How well do first-principles methods describe Hf2Co4P3 (P-62m)?

### Volume
| source | value | notes |
|---|---|---|
| r2SCAN meta-GGA | 12.46 Å³/atom | calculated |
| expt. | 12.67 Å³/atom | diffraction |